Calculated properties

## Ge9 N10 O3 (P63, hexagonal)
DFT-r2SCAN results
shear modulus G: 68 GPa
Young's modulus of elasticity: 169 GPa

## magnesium cobaltite (R3m, rhombohedral)
r²SCAN, quasi-harmonic to first order results
direction-averaged linear expansion coefficient αL(300 K) computed with the r2SCAN functional: 6.6 ppm/°C
mean linear CTE (300–1000 K, r2SCAN): 8.7 ppm/°C
r2SCAN Grüneisen parameter γ at 300 K: 1.21
(∂P/∂T)_V at 300 K (r2SCAN): 3.79 MPa/K

## Mg1 Nb6 O16 (Cm, monoclinic)
DFT-r2SCAN results
volumetric mass density: 5.10 g/cm^3
decomposition energy (negative if stable): 52 meV/atom
crystal binding energy relative to isolated atoms: 6.59 eV atom⁻¹

## 3R-TaS2 (R3m)
r²SCAN, from the optical spectrum results
free-carrier plasma frequency ωp: 2.99 eV
lab value: TaS2 (P63/mmc): plasma energy 2.98 eV (single crystal, in the basal plane, in-plane reflectivity)

## Mn6Ti5Ge7O30 (P-1)
r²SCAN+U results
shear modulus G: 61 GPa
Young's modulus of elasticity: 154 GPa

## Ba2NiUO6 (Fm-3m)
r²SCAN+U results
volume per atom: 14.6 Å^3/atom

## Cu3 O8 Ta2 (P-1, triclinic)
DFT-r2SCAN results
compression modulus: 126 GPa

## α-tantalum oxide phosphate, temperature: 300
Boltzmann equation in r²SCAN+rVV10 results
direction-averaged lattice thermal conductivity κL at 300 K from dispersion-corrected r2SCAN: 12.6 W/m-K
r2SCAN BTE phonon thermal conductivity κph in the direction of poorest heat conduction at 300 K: 10.31 W/m-K
highest-to-lowest directional ratio of lattice thermal conductivity κl at 300 K obtained by solving the BTE with r2SCAN force constants: 1.33
r2SCAN BTE mode-averaged phonon linewidth normalized by frequency at 300 K: 1.13 %
relative coherence contribution to the lattice thermal conductivity at 300 K (BTE, r2SCAN): 1.54 %